{"compound": "indium gallium nitride (In₂GaN₃)", "space_group": "R3, rhombohedral", "method": "HSE06", "theoretical widest gap near the Fermi level [eV]": 1.233, "theoretical gap between filled and empty levels [eV]": 1.233}
{"compound": "intermetallic Y₂AuZn", "space_group": "Fm3̄m, cubic", "method": "PBEsol", "density of states within about 0.2 eV of the Fermi level [states/eV per atom]": 0.716}
{"compound": "lanthanum rhodium zinc silicide (La₂Rh₃ZnSi₄)", "space_group": "P4̄m2, tetragonal", "system": "Co_Rh (5-fold site), on 1 of 12 sublattice sites", "method": "optB88-vdW", "remark": "doubtful: it includes the strain energy of another functional's geometry", "substitution energy [eV]": 0.62}
{"compound": "barium zirconium nitride (BaZrN₂)", "system": "thin (100)-oriented layer, thickness ≈ 10 Å, Sr substituted for the outermost Ba", "method": "HSE06", "theoretical smallest direct gap [eV]": 1.978}
{"compound": "Mn2SnS6", "space_group": "C2/m", "system": "neutral Mn interstitial, 27-atom cell, from the pure elements", "method": "rVV10", "formation energy [eV]": -0.82}
{"compound": "titanium gallium carbide (Ti₂GaC)", "space_group": "R3m, rhombohedral", "system": "Si_C, on 1 of 7 sublattice sites", "method": "r2SCAN+SOC", "density of states within about 0.4 eV of the Fermi level [states/eV per atom]": 0.405}
{"compound": "manganese nickel sulfide (MnNiS₄)", "space_group": "C2/m, monoclinic", "system": "free-standing 2D crystal, 1-layer", "method": "PBEsol+SOC", "work function [eV]": 5.79}
{"compound": "intermetallic CoNi₄Cu", "space_group": "P4/mmm, tetragonal", "system": "(101) surface, thickness t = 9.6 Å", "method": "PBEsol", "work function [eV]": 4.70}
{"compound": "BaGa", "space_group": "I4/mmm", "system": "(100) surface, 14.6 Å film", "method": "r2SCAN+D4+SOC", "work function [eV]": 3.13}
{"compound": "intermetallic ScAuAgGa", "space_group": "F4̄3m, cubic", "system": "(110) surface, thickness t = 4.6 Å", "method": "HSE06", "remark": "doubtful: it includes the strain energy of another functional's geometry", "surface energy [J/m2]": 1.01}
{"compound": "intermetallic W₅Mo₃", "space_group": "R32, rhombohedral", "system": "(101̄0) surface, thickness t = 10.2 Å", "method": "HSE06", "remark": "doubtful: it includes the strain energy of another functional's geometry", "surface energy [J/m2]": 3.82}
{"compound": "Ag₂SiSe₃", "space_group": "P2₁/c, monoclinic", "system": "Sb_Se (4-fold site), on 1 of 12 sublattice sites", "method": "PBE0", "theoretical widest gap near the Fermi level [eV]": 1.629, "theoretical gap between filled and empty levels [eV]": 1.629, "net spin moment of the cell [μB]": 1, "largest spin moment on one atom [μB]": 0.460}
{"compound": "Hf₅BN₄", "space_group": "I4/m, tetragonal", "system": "O_N, on 1 of 12 sublattice sites", "method": "SevenNet-l3i5 (machine-learned potential)", "substitution energy [eV]": -1.21}
{"compound": "hafnium manganese phosphide (HfMn₄P₂)", "space_group": "P4₂/mnm, tetragonal", "system": "(001) surface, thickness t = 9.0 Å", "method": "HSE06", "theoretical band gap [eV]": 0.00}
{"compound": "intermetallic FeNi₅", "space_group": "Cmmm, orthorhombic", "system": "(010) surface, thickness t = 15.6 Å", "method": "r2SCAN", "work function [eV]": 4.66}
{"compound": "intermetallic NbW₄Mo", "space_group": "C2/m, monoclinic", "method": "r2SCAN+SOC", "volume [Å³/atom]": 16.2}
{"compound": "rhombohedral BaTiO₃", "method": "r2SCAN", "lattice constant a [Å]": 5.677, "lattice constant c [Å]": 6.981, "lab value": "a = 5.656, c = 6.953 Å (diffraction)"}
{"compound": "rubidium lithium chromium oxide (RbLiCrO₄)", "space_group": "P31c, trigonal", "method": "r2SCAN+rVV10", "theoretical widest gap near the Fermi level [eV]": 3.266, "theoretical gap between filled and empty levels [eV]": 3.266}
{"compound": "Hf2ZrTiPd4Ge8", "space_group": "I4mm", "method": "r2SCAN", "density of states within about 0.4 eV of the Fermi level [states/eV per atom]": 0.531, "energy of mixing from HfTiPd2Ge4 and HfZrPd2Ge4 in the P4mm structure [meV/atom]": 6.113}
{"compound": "zirconium gallium antimonide (Zr₂GaSb₃)", "space_group": "P4̄m2, tetragonal", "system": "Pb_Ga, on 1 of 4 sublattice sites", "method": "r2SCAN", "density of states within about 0.4 eV of the Fermi level [states/eV per atom]": 0.346}
{"compound": "Rb₂KTaNb₂O₉", "space_group": "P3m1, trigonal", "method": "LDA", "formation energy [eV/atom]": -2.94}
{"compound": "indium aluminum phosphide (InAl₃P₄)", "space_group": "Cm, monoclinic", "system": "(010) surface, thickness t = 7.9 Å", "method": "HISS", "ionization energy [eV]": 6.47}
{"compound": "LiHAlPO₅", "space_group": "P1̄, triclinic", "system": "V_Al⁰ (site 1 of 2), supercell of 36 atoms", "method": "r2SCAN", "net spin moment of the cell [μB]": 3}
{"compound": "Sn₂F₃Cl", "space_group": "P2₁3, cubic", "system": "Se_Cl, on 1 of 4 sublattice sites", "method": "r2SCAN", "remark": "doubtful", "largest spin moment on one atom [μB]": 0.467}